Computed values

Task: estimate the PET-OMat-S (machine-learned potential) result for TiCo2NiAl2 (space group Amm2).
Answer: VRH shear modulus G 64.25 GPa, E_VRH 169.8 GPa, Poisson's ratio (Hill) 0.321, polycrystalline longitudinal sound velocity 6.248 km/s, shear sound speed (polycrystalline) 3.208 km/s and elastic Debye temperature θD 462.9 K

Task: estimate the GGA-PBEsol result for ScSe2 (space group C2/m).
Answer: volume 23.2 Å3/atom

Q: What does GGA-PBEsol give for La2NiS4 (space group Fmmm)?
A: The bulk modulus B0 is 92 GPa.

Q: What does HSE give for NbW5Mo (space group Fmm2) (+2.25% biaxial strain in the (001) plane)?
A: The volume is 16.4 Å3/atom.

Task: estimate the HSE result for Cr2S2ClI (space group Pmm2).
Answer: highest spin moment of any atom 3.060 μB

Task: estimate the LDA result for cubic potassium hexachlorostannate(IV) (-1% biaxial strain in the (001) plane).
Answer: volume 24.8 Å3/atom
As measured, unstrained K2SnCl6 (Fm-3m) has a volume of 27.45 Å³/atom (diffraction).

Q: What does mBEEF give for AgPt7 (space group R-3m)?
A: The density of states within about 0.2 eV of the Fermi energy is 1.508 states/eV per atom.

Task: estimate the optPBE-vdW result for carbon ditelluride (CTe2) (space group Ibam).
Answer: volume 36.9 Å3/atom